First-principles data

Zn₂HfO₄ (Imma), substitutional B impurity at the Zn site (4-fold site), 1 in every 8 substituted
functional: BEEF-vdW
theoretical widest band gap in the vicinity of the Fermi level: 1.608 eV
theoretical electronic gap between occupied and empty levels: 0.000 eV

In2AlP3 (P3m1), Se-on-P substitution (SeP) (site 2 of 6), 16.7% Se
functional: DFT-HSE06
theoretical widest band gap in the vicinity of the Fermi level: 0.564 eV
theoretical electronic gap between occupied and empty levels: 0.000 eV

cubic Hf3N4 (I-43d), Ba-on-Hf substitution (BaHf), 1 in 12
functional: DFT-PBEsol
theoretical widest band gap in the vicinity of the Fermi level: 0.959 eV
theoretical electronic gap between occupied and empty levels: 0.959 eV
experiment: undoped Hf3N4 (cubic Th3P4 type, I-43d): band gap = 1.8 eV (nearly direct; spectroscopy combined with theory, soft X-ray spectroscopy)

chalcopyrite ZnSnAs2, Si-on-Sn substitution (SiSn), 1 in 8
functional: HISS
theoretical widest band gap in the vicinity of the Fermi level: 1.301 eV
theoretical electronic gap between occupied and empty levels: 1.301 eV
experiment: undoped ZnSnAs2 (I-42d): band gap = 0.7 eV (polycrystal, thermal gap from Arrhenius slope of high-temperature conductivity)